Computed values

lithium tetrathioantimonate (space group P-43m, #215) (ε_biax = +0.5% in the (001) plane) was studied in PBEsol+D3(BJ), where its theoretical band gap equals 1.2 eV.
HfWGeSi3 (space group P4mm, #99) was studied in BEEF-vdW, where its formation energy equals -0.2 eV per atom.
Zr5ScC3 (space group Cm) was studied in HSE06, where its density of states within about 0.4 eV of the Fermi level equals 0.335 states/eV per atom, its highest zone-centre vibration of the computed cell equals 596.3 cm⁻¹ and its energy of mixing from Sc2C and Zr2C in the R-3m structure equals -5.135 meV/atom.
Within BEEF-vdW, BaMn2Bi2 (space group I4/mmm, #139) (at 2 GPa) is found to have a magnetic moment of 0.0 μB per atom.
Bi2OS2 (space group Ibam, #72) ([100], [001] shear strain component = +1.5%) was studied in r2SCAN, where its mean distance to the nearest neighbour equals 2.439 Å, its shortest distance from Bi to its first shell of neighbours equals 2.308 Å and its longest distance from Bi to its first shell of neighbours equals 2.378 Å.
HfNiSi2 (space group P4/nmm, #129) was studied in HSE06, where its elastic constant C33 equals 207.7 GPa, its elastic constant C44 equals 124.5 GPa, its Poisson's ratio (Hill average) equals 0.241, its longitudinal speed of sound in a polycrystal equals 5.705 km/s, its transverse speed of sound in a polycrystal equals 3.331 km/s and its elastic Debye temperature equals 448.2 K.
Measurements on NiFe (P4/mmm) find a volume of 11.49 Å³/atom (diffraction). Within TPSS, tetrataenite (NiFe) is found to have a volume of 11 Å³ per atom.
Pt3Au2 (space group P-3m1, #164) (ε_biax = +2% in the (11-20) plane) was studied in PBEsol, where its density of states within about 0.2 eV of the Fermi level equals 0.952 states/eV per atom, its energy relative to the unstrained cell equals 12.49 meV/atom and its mean in-plane stress, positive in tension equals 6.394 GPa.